Computed values

formula, space group, case, functional, theoretical band gap [eV], expt.
MoCo, P4/mmm, -, BEEF-vdW, 0.0, -
NaAg3TiSe4, P-43m, -, HSE, 2.2, -
chalcopyrite CuInTe2, -, uniaxial strain ∥ [100]: -2%, HISS, 1.4, unstrained CuInTe2 (I-42d): band gap 1.06 eV
anatase TiO2, -, +2% isotropic strain within the (100) plane, r2SCAN0, 4.8, "unstrained TiO2 (anatase, I41/amd): band gap 3.2 eV"
ordered AlP0.875As0.125, P3m1, in the unit cell of Ga8P7As, GGA-PBEsol, 1.5, -
Pt2Si, I4/mmm, uniaxial strain ∥ [001]: -1%, r2SCAN+SOC, 0.0, -
ordered MgBr0.5I1.5, Pm, -, LDA, 3.4, -
Ca2Nb2O7, C2/m, -, r2SCAN+D3(BJ), 4.6, Ca2Nb2O7 (phase not stated): band gap 4.3 eV (powder)
TaNb2Sb3, Imm2, at 1.5 GPa, HSEsol, 0.0, -
InAlGa2TeSe3, Cm, +1.6% isotropic strain within the (100) plane, mBEEF, 0.9, -
Cs4AuAgAs2, C2/m, -, evGW@r2SCAN, 1.9, -
hexagonal CdSe, -, -, vdW-DF, 0.6, "band gap 1.75 eV (wurtzite, 298 K)"
BeZn3S2Se2, Cmm2, +0.5% biaxial strain in the (001) plane, DD-PBE0, 3.4, -
BeO, P42/mnm, -, r2SCAN0, 10.4, "BeO (wurtzite, P63mc): band gap 10.6 eV"
Al2GeS, I-42d, -, DD-PBE0, 1.7, -
NaCaHgSb, F-43m, -, mTASK, 1.5, -